Simulation summary

When monoclinic Cs₄Ag₂VPS₈ (C2) is calculated with HSE, the total magnetic moment per atom is 0.0 μB per atom.
We ran r2SCAN+U on orthorhombic AuCrTiMoO₆ (Pmmm) and found that its average volume per atom is 13 A^3/atom.
When rhombohedral NaCa₆Ni₃O₁₂ (R32) is calculated with r²SCAN, the total magnetic moment per atom is 0.0 μB per atom.
We ran r²SCAN on Sr2Fe3RuSi4 (P1) and found that its total magnetic moment per atom is 0.0 μB per atom.
When orthorhombic TaPd₂Se₄ (Pnma) is calculated with r2SCAN+rVV10, the total magnetic moment per atom is 0.0 μB per atom.
We ran spin-polarised G₀W₀@HSE06 on monoclinic V₅S₈ (pentavanadium octasulfide) (C2/m) and found that its height of the lowest empty d state above the conduction band bottom from one-shot GW on top of HSE06 is 0.00 eV.
When orthorhombic MgBeH₄ (Cmcm) is calculated with r²SCAN, the average volume per atom is 9 A^3/atom.
We ran r²SCAN on a (2 1 0)-oriented surface of cubic MnRu (Pm3̄m) and found that its work function Φ is 4.1 eV.
We ran r2SCAN+rVV10 on rhombohedral NiTe (nickel(II) telluride) (R3m) and found that its total magnetic moment per atom is 0.0 μB per atom.
When a (1 3 2)-oriented surface of orthorhombic MgZn₂Se₃ (Imm2) is calculated with r²SCAN, the specific surface energy is 0.5 J m⁻².
We ran r²SCAN on Ba3RuNb4O15 (P4/mbm) and found that its largest local moment is 0.87 μ_B, its volume magnetization μ0M is 0.00 T and its energy advantage of parallel spin alignment over the best alternative arrangement is -113 meV per magnetic atom.
When Cd4Zn9Mn2Ge3S18 (P3m1) is calculated with r²SCAN, the computed Eg is 1.3 eV.
When orthorhombic MnFe₂Ir (Amm2) is calculated with r²SCAN, the total magnetic moment per atom is 2.5 μB per atom.
We ran r2SCAN+rVV10 on orthorhombic SnVO₃F (Pmn2₁) (remark: the magnetic order is undecided) and found that its largest local moment is 1.52 μ_B, its volume magnetization μ0M is 0.34 T, its magnitude of the spin polarisation of the Fermi-level density of states is 85 % and its energy advantage of parallel spin alignment over the best alternative arrangement is 0.0 meV per magnetic atom.
We ran r²SCAN on Zr2Zn2Sn (P4/m) and found that its ΔEf is -0.3 eV/atom.
When triclinic NiCoScF₇ (P1̄) is calculated with r2SCAN+U, the average volume per atom is 12 A^3/atom.
We ran r2SCAN+U on Hf2MoO6 (P-1) and found that its shear modulus of elasticity is 115 GPa and its elastic modulus is 297 GPa.
When Mg3(PO4)2·8H2O (C2/m) is calculated with r2SCAN+rVV10, the total magnetic moment per atom is 0.0 μB per atom.
When a (1 1 1)-oriented surface of monoclinic Ni₁₂Ga₇GeAs₄ (Pm) (spin-unpolarized) is calculated with r²SCAN, the specific surface energy is 1.5 J m⁻².
When Zn3NiS5 (P-6m2) is calculated with r2SCAN+rVV10, the computed Eg is 0.0 eV.
When cubic KCrTeSe (F4̄3m) is calculated with r2SCAN+rVV10, the average volume per atom is 26 A^3/atom.
When ScIn3O3 (P3) is calculated with r²SCAN, the ΔEf is -2.0 eV/atom.
When monoclinic Y₅RuRh₄H₃₀ (C2/m) is calculated with r²SCAN, the average volume per atom is 8 A^3/atom.
We ran r²SCAN on a (0 0 1)-oriented surface of orthorhombic WNiB (Pnma) (spin-unpolarized) and found that its specific surface energy is 3.3 J m⁻².
When trigonal In₂Ti₂VS₆ (P3̄1m) is calculated with r²SCAN, the ρ is 3.97 g/cc, the decomposition energy ΔEd (compound minus competing phases) is 78 meV atom⁻¹, the cohesive energy of the solid is 4.50 eV/atom and the density of states at the Fermi level is 0.03 per eV per atom.
When chalcopyrite CdSiAs2 (I-42d) (light: lamp, lifetime: 1, gap: HSE06, bands: semilocal) is calculated with HSE06, with r2SCAN's spin-orbit correction, the computed bandgap of the PV cell absorber is 1.39 eV. Experimentally, CdSiAs2 (I-42d) has a band gap of 1.52 eV.
We ran r2SCAN+rVV10 on hexagonal MgSb₅ (P6₃/mcm) and found that its ρ is 6.22 g/cc, its decomposition energy ΔEd (compound minus competing phases) is 147 meV atom⁻¹, its cohesive energy of the solid is 2.62 eV/atom and its density of states at the Fermi level is 0.33 per eV per atom.
When monoclinic MgZnBe₄N₄ (P2/m) is calculated with r²SCAN, the total magnetic moment per atom is 0.0 μB per atom.
We ran r²SCAN on Sr3Ca5Mn8O24 (Pmc21) and found that its largest local moment is 2.41 μ_B, its volume magnetization μ0M is 0.00 T and its energy advantage of parallel spin alignment over the best alternative arrangement is -60 meV per magnetic atom.
We ran r²SCAN on Pt2Si (I4/mmm) and found that its average volume per atom is 15 A^3/atom. Experimentally, it has a volume of 15.49 Å³/atom (diffraction).
We ran r2SCAN+U on orthorhombic GaVF₃ (Imma) and found that its total magnetic moment per atom is 0.0 μB per atom.
We ran r2SCAN+U on MgCoPdO3 (C2/c) and found that its ΔEf is -1.6 eV/atom.